Ba2AgSi (R3m); LDA; energy of formation -0.32 eV per atom
CdAl4P4Te (R3m), +2% uniaxial strain along [11-20]; SevenNet-0 (machine-learned potential) (remark: without LO-TO splitting); top optical phonon 411 cm⁻¹
tetragonal strontium cobalt copper oxide SrCo2CuO4 (P4/mmm); PBEsol; net moment 0.63 μB per atom
trigonal calcium magnesium arsenide CaMg5As4 (P-3m1), -1.5% (10-10) biaxial strain; PBEsol; energy relative to the unstrained cell 3.082 meV/atom; mean in-plane stress, positive in tension -1.533 GPa
huanzalaite (MgWO4), +1.6% (001) biaxial strain, out-of-plane dimension fixed; r²SCAN; lowest optical phonon at the zone centre (negative if imaginary) 89.59 cm⁻¹; mean electronic relative permittivity 4.043; long-wavelength refractive index (mean over directions) 2.011 [lab value: unstrained MgWO4 (P2/c): refractive index 1.988 (at 633 nm, least principal value, prism coupler)]
orthorhombic ordered TiNbSe0.5S0.5 (Imma); BEEF-vdW; density of states within about 0.4 eV of the Fermi level 0.668 states/eV per atom
hexagonal ordered Hf2In0.5Ga0.5N (P-6m2); PBEsol; energy of formation -1.18 eV per atom
orthorhombic Sr2Y2AgAuSe6 (Amm2); r2SCAN-L; volume 25.6 Å³ per atom
monoclinic KNa2PO3S (Cm); SevenNet-l3i5 (machine-learned potential); energy of formation -1.89 eV per atom
tetragonal copper titanium sulfide Cu4TiS4 (I-42m); HISS; volume 17.6 Å³ per atom
tetragonal Cs2MgI2Cl2 (I4/mmm), ε_[100] = -0.75%, uniaxial; r²SCAN (remark: without LO-TO splitting); top optical phonon 218 cm⁻¹
orthorhombic YPdZn intermetallic (Cmcm); PBEsol; density of states within about 0.2 eV of the Fermi level 0.554 states/eV per atom; shear modulus (Hill average) 40.05 GPa; Young's modulus (Hill average) 106.3 GPa; Drude plasma energy (mean over directions) 4.663 eV; resistivity times mean free path, ρλ (mean over directions) 13.85 10⁻¹⁶ Ω m²; Poisson's ratio (Hill average) 0.327